Benchmark for Pr3RuCl3 (Pnma)

Volume. Calculations give 25.37 Å³/atom with r2SCAN+rVV10. In the lab it is 25.76 Å³/atom (293 K, diffraction).